Crystal	Space group	Case	Functional	Remark	Result	experimental value
rhombohedral BiFeO3	R3c, No. 161	+2% equibiaxial strain in (11-20)	DFT-PBEsol	doubtful	CBM effective mass 6.08 m_e	-
Mn2Cl2BrI	R3m, No. 160	+1% strain applied along the [0001] axis	rev-vdW-DF2	-	calculated band gap 0.55 eV	-
Mn3Ni2	P4/mmm	-	DFT-PBEsol	doubtful	ΔEf 0.06 eV atom⁻¹	-
In4AlN4Sb	R3m, No. 160	+2% equibiaxial strain in (0001)	DFT-r2SCAN	-	lattice parameter along the a axis 3.448 angstrom; lattice constant c 52.53 angstrom; crystal density 6.118 g/cm^3; mean NN distance 2.161 angstrom; shortest Al–neighbor distance in the first coordination shell 1.862 angstrom; maximum first-shell Al–neighbour separation r_max 2.054 angstrom	-
cubic perovskite TlMnF3	-	+1% strain applied along the [001] axis	DFT-HSE06	-	maximum local spin moment 4.620 μ_B	unstrained TlMnF3 (Pm-3m): ordered moment = 4.9 μB (for Mn, neutron powder diffraction)
LiAc2OsSe6	Fm-3m	-	BEEF-vdW	-	V/N 24.6 Å^3/atom	-
C5H12Cl2N4OZn	P-1, No. 2	1.5 GPa	rVV10	doubtful: two programs disagree under rVV10	mh* (harmonic average over directions) 3.889 m_e	-
Ca2CrVO6 (calcium chromium vanadium oxide)	C2/m, No. 12	-	MACE-MPA-0+D3(BJ) (machine-learned potential)	-	minimum optical phonon frequency ω_min at the Γ point (imaginary modes negative) 77.54 cm^-1	-